## ZnAgZr (space group P-6m2, hexagonal)
r²SCAN-L results
remark: doubtful
N(E) within ~0.2 eV of E_F: 0.645 states/eV per atom

## CoIrRuNb (space group Pmmm, orthorhombic), at 4.5 GPa
DFT-PBEsol results
N(E) within ~0.2 eV of E_F: 0.823 states/eV per atom
⟨v_F⟩: 4.200 10⁵ m/s

## AuMgBa2 (space group P4/mmm, tetragonal)
hybrid DFT (HSE06) results
N(E) within ~0.2 eV of E_F: 0.890 states/eV per atom
⟨v_F⟩: 3.636 10⁵ m/s
Hill shear modulus: 11.68 GPa
isotropic Young's modulus in the Voigt–Reuss–Hill (VRH) scheme: 29.67 GPa
single-crystal elastic constant C11: 40.03 GPa
single-crystal elastic constant C12: 12.08 GPa

## L11 CuPt
BEEF-vdW results
E_form: -0.16 eV per atom

## ThCr2Si2-type LaCo2P2 (space group I4/mmm), at 6 GPa
MACE-MPA-0 (machine-learned potential) results
mean atomic volume: 15.0 Å3/atom

## Ga2CaSe4 (space group P-42m, tetragonal)
evGW0@r²SCAN results
computed minimum direct energy gap: 2.767 eV

## LiO (space group P-6m2, hexagonal)
DFT (LDA) results
mean atomic volume: 7.9 Å3/atom
measured: LiO (P63/mmc): volume = 8.47 Å³/atom (diffraction)

## In2ZrY (space group Fm-3m, cubic)
SevenNet-l3i5 (machine-learned potential) results
E_form: -0.38 eV per atom

## Cd2Hg2SeTe3 (space group P3m1)
DFT (r2SCAN) results
remark: without LO-TO splitting
maximum zone-center phonon frequency (no LO-TO splitting): 164 cm-1

## NiLi5 (space group P-62m, hexagonal)
DFT-PBEsol results
N(E) within ~0.2 eV of E_F: 0.386 states/eV per atom
Hill shear modulus: 8.97 GPa
isotropic Young's modulus in the Voigt–Reuss–Hill (VRH) scheme: 24.09 GPa
single-crystal elastic constant C11: 34.81 GPa
single-crystal elastic constant C12: 23.37 GPa
single-crystal elastic constant C13: 15.23 GPa

## Ag2SiSeTe2 (space group Cmc21)
DFT-PBEsol results
remark: doubtful: the gap is so narrow that the bands may be inverted
harmonic mean of the directional hole effective masses: 0.492 m₀

## Rb4BeP2 (space group R-3m)
hybrid DFT (HSE06) results
computed energy gap: 1.55 eV

## Ni2CaSi (space group P6_3/mmc, hexagonal)
DFT (r2SCAN) results
intrinsic resistivity at 300 K: 11.6 uOhm cm

## AlB4N5 (space group I-4m2, tetragonal), -0.75% biaxial strain in the (001) plane
DFT-PBEsol results
static ε_r: 8.6

## HfIrCo4 (space group F-43m)
DFT (r2SCAN) results
mean atomic volume: 12.7 Å3/atom

## gittinsite (ZrCaSi2O7)
DFT (r2SCAN) results
remark: without LO-TO splitting
maximum zone-center phonon frequency (no LO-TO splitting): 1039 cm-1

## Lu2Li2STe3 (space group C2, monoclinic)
MACE-MPA-0 (machine-learned potential) results
lowest zone-center optical phonon frequency (negative if imaginary): 33.12 cm-1

## ScFeF6 (space group R-3, rhombohedral)
DFT-PBEsol results
remark: doubtful: two programs disagree under PBEsol
mean atomic volume: 14.8 Å3/atom

## RuRh3Al4 (space group Pmmm)
SevenNet-l3i5 (machine-learned potential) results
B_0: 205 GPa

## In2Ag2MgLa (space group P-3m1, trigonal)
optB86b-vdW results
E_form: -0.32 eV per atom

## GaIn2NaBr4 (space group P2/m, monoclinic)
DFT-PBEsol results
computed energy gap: 0.93 eV

## Al3MoTi4 (space group I4/mmm, tetragonal)
DFT (r2SCAN) results
remark: doubtful
ρ_ph(300 K) in the ab plane: 97.67 uOhm cm
c-axis electron-phonon resistivity at 300 K: 98.43 uOhm cm
electron-phonon mass enhancement parameter λ: 0.364
electronic mean free path at T = 300 K: 2.620 nm

## Y2CuAu (space group Fm-3m), on the lattice of Y2CuGa
DFT-PBEsol results
lowest zone-center optical phonon frequency (negative if imaginary): 61.64 cm-1

## Mg3Zn2Se2Te3 (space group R3m)
BLYP results
computed energy gap: 0.78 eV

## ZnRu2V (space group P4/mmm, tetragonal)
HSE03 results
N(E) within ~0.2 eV of E_F: 0.491 states/eV per atom
⟨v_F⟩: 4.466 10⁵ m/s

## ZrAg2Cl6 (space group R-3, rhombohedral), +2% biaxial strain in the (0001) plane, other dimensions held
PET-MAD-S 1.6+D3(BJ) (machine-learned potential) results
lowest zone-center optical phonon frequency (negative if imaginary): 39.49 cm-1

## LiSrSb (space group P-6m2)
TASK results
conduction-band effective mass: 0.63 m₀

## Ru3Ta2Hf (space group P4/mmm, tetragonal)
DFT-PBEsol results
remark: doubtful: the cell is unstable against strain in DFT
single-crystal elastic constant C11: 236.4 GPa
single-crystal elastic constant C12: 292.9 GPa
single-crystal elastic constant C13: 212.9 GPa
single-crystal elastic constant C33: 327.4 GPa
single-crystal elastic constant C44: 83.02 GPa

## 4H-Ag, -2% biaxial strain in the (0001) plane
GFN1-xTB (tight binding) results
remark: without LO-TO splitting
maximum zone-center phonon frequency (no LO-TO splitting): 155 cm-1

## CdSbI (space group P21/m)
HSE06+D3(BJ) results
E_form: -0.45 eV per atom

## TaN2F4 (space group P-1, triclinic), +3% uniaxial strain along [001]
DFT (LDA) results
N(E) within ~0.2 eV of E_F: 0.668 states/eV per atom

## VIrGe (space group F-43m)
rSCAN results
mean atomic volume: 16.2 Å3/atom